Calculated properties

We ran EAM (force field) on Ta₂W₃Ti₂ [R-3m] (remark: without LO-TO splitting) and found that its highest zone-center phonon is 255 cm⁻¹.

When KTaO₃ [R-3] is calculated with TM, the energy relative to the Pm-3m structure is 72.58 meV/atom.

We ran hybrid DFT (HSE06) on BaScZn₂Ge₂ [P-3m1] and found that its density of states within about 0.2 eV of the Fermi level is 0.469 states/eV per atom.

When ordered Mg₂Si₀.₅Ge₀.₅O₄ [P3m1] is calculated with r2SCAN-L, the electron effective mass is 0.45 electron masses.

We ran hybrid DFT (HSE06) on NaCu₃SSe [P3m1] and found that its elastic constant C13 is 10.98 GPa, its elastic constant C33 is 21.69 GPa, its elastic constant C44 is 6.13 GPa, its Poisson's ratio (Hill average) is 0.363, its longitudinal speed of sound in a polycrystal is 2.571 km/s and its transverse speed of sound in a polycrystal is 1.193 km/s.

We ran DFT (PBEsol) on Sr₄AsBiO [I4mm] (constrained to the Sr₄PBiO lattice) (remark: without LO-TO splitting) and found that its highest zone-center phonon is 317 cm⁻¹.

We ran optB86b-vdW on Ba₃Sr₄O₇ [Immm] (uniaxial [001] strain of -1.2%) and found that its calculated band gap is 2.5 eV.

When Na₃TeO₄Cl [P-43m] is calculated with MACE-MPA-0 (machine-learned potential), the lowest optical phonon at the zone centre (negative if imaginary) is 82.82 cm⁻¹.

We ran DFT (PBEsol) on pyrite-type CdO₂ (-1.2% (110) biaxial strain) (remark: without LO-TO splitting) and found that its highest zone-center phonon is 867 cm⁻¹.

We ran DFT (PBEsol) on BaPdZn₂ [R-3m] (+3.6% (0001) biaxial strain) (remark: without LO-TO splitting) and found that its highest zone-center phonon is 144 cm⁻¹.

We ran DFT (r2SCAN) on Al4AsSb3 [R3m] (on the lattice of Ga4AsSb3) and found that its lowest optical phonon at the zone centre (negative if imaginary) is 45.72 cm⁻¹.

We ran DFT (r2SCAN) on CaInGeH [P3m1] and found that its hole mass (harmonic mean over directions) is 0.670 m_e.

When ordered Ga₀.₈Al₀.₂P₀.₈As₀.₂ [Imm2] is calculated with BEEF-vdW, the volume is 22 Å³ per atom.

We ran revTPSS on ordered In₀.₈Al₀.₂Sb [I-4m2] and found that its formation energy is 0.0 eV per atom.

We ran hybrid DFT (HSE06) on ZrWB₄ [Immm] and found that its formation energy is -0.6 eV per atom.

We ran rVV10 on TeAsBr [P3m1] (constrained to the TeAsCl lattice) (remark: without LO-TO splitting) and found that its highest zone-center phonon is 226 cm⁻¹.

When In2Ga3SbAs4 [R3m] is calculated with DFT (PBEsol), the volume is 26 Å³ per atom.

We ran DFT (PBEsol) on IrLiIn₂ [Fm-3m] and found that its electron-phonon coupling constant λ is 0.384 and its electrons' mean free path at 300 K is 11.68 nm.

We ran hybrid DFT (HSE06) on half-Heusler TiIrSb [F-43m] and found that its calculated smallest direct gap is 2.564 eV. In experiments on TiIrSb (F-43m), the smallest direct gap is 2.4 eV (powder, diffuse reflectance).

When SnHfSiGeO₇ [P1] (uniaxial ε_[001] = -3.6%, ε⊥ = 0) is calculated with rev-vdW-DF2, the energy relative to the unstrained cell is 7.901 meV/atom and the uniaxial stress, positive in tension is -5.023 GPa.

We ran PET-OMat-S (machine-learned potential) on Ta₄Nb₄MnFe [Cmmm] and found that its bulk modulus is 195 GPa.

We ran DFT (r2SCAN) on HfGe [P63/mmc] (started as wurtzite) and found that its resistivity times mean free path, ρλ (along c) is 34.30 10⁻¹⁶ Ω m² and its energy relative to the Fm-3m structure is 355.7 meV/atom.

When Ca₂C₃ [C2/m] is calculated with DFT (r2SCAN) (remark: without LO-TO splitting), the highest zone-center phonon is 1673 cm⁻¹.

We ran DD-RSH-CAM on HfSe₂ [P2₁/c] and found that its calculated smallest direct gap is 1.593 eV. In experiments on HfSe2 (1T, P-3m1), the smallest direct gap is 2.02 eV (reflectivity).

We ran DFT (PBEsol) on Ba₂TlTaO₆ [Fm-3m] (uniaxial [001] strain of -1.6%) and found that its calculated smallest direct gap is 2.827 eV.

When MgHf3P4 [Pm-3m] is calculated with DFT (PBEsol), the formation energy is -1.1 eV per atom.

We ran MACE-MPA-0 (machine-learned potential) on TiNi₂ [Cmcm] and found that its elastic Debye temperature is 396.8 K.

When A15 V₃Pt [Pm-3n] is calculated with DFT (PBEsol) (remark: without LO-TO splitting), the highest zone-center phonon is 294 cm⁻¹.

When Zr₂PdSb₃ [P-4m2] is calculated with LDA+SOC, the density of states within about 0.2 eV of the Fermi level is 0.543 states/eV per atom.

We ran r2SCAN+D3(BJ)-ATM+SOC on Ta8Au [I4/mmm] and found that its density of states within about 0.2 eV of the Fermi level is 0.718 states/eV per atom.

When RbAsS₂ [Cc] (-1% (010) biaxial strain) is calculated with DFT (r2SCAN), the energy relative to the unstrained cell is 0.864 meV/atom and the mean in-plane stress, positive in tension is -0.441 GPa.

We ran evGW@r2SCAN on ordered In₀.₄Ga₀.₂Al₀.₄P [I-4m2] and found that its calculated band gap is 2.2 eV.